Computed values

Crystal	Symmetry	System	Theory	Remark	Volume [Å³ per atom]	experiment
C₂Br₃N	P2₁/c, #14	at a pressure of 1.5 GPa	rVV10	-	22.5	-
TaMnCo₂	P4/mmm, #123	two-up, one-down spin sequence	LDA	-	11.5	-
La₄NiPt₃Sn₂	Cm, #8	biaxially strained by +1% in the (010) plane	r2SCAN	-	24.9	-
LaOBr	P4/nmm, #129	-	PET-OMAD-S+D3(BJ) (machine-learned potential)	doubtful: it relaxed to a cell whose proportions differ from the given one's by over 8%	20.4	volume = 21.07 Å³/atom (diffraction)
MgSb4Te7	P-3m1	-	r2SCAN+rVV10	-	31.9	-
BaAgCl₆	R3̄m, #166	-	r2SCAN	-	26.1	-
Cu₃SbSe₄	I4̄2m, #121	-	r2SCAN	-	22.7	volume = 22.59 Å³/atom (diffraction)
U₂W	I4/mmm, #139	-	HSE03	-	18.6	-
MgPb₂ZnTe₄	R3m, #160	-	PBEsol	-	36.9	-
ZrTiO₄	Pmmm, #47	uniaxially strained by -2.4% along [010]	rigid-ion Morse (force field)	-	11.6	-
Se₂S	P2₁, #4	at a pressure of 4 GPa	LDA	doubtful	20.7	-
Ga₃Se₃S	R3̄m, #166	-	TM	-	21.2	-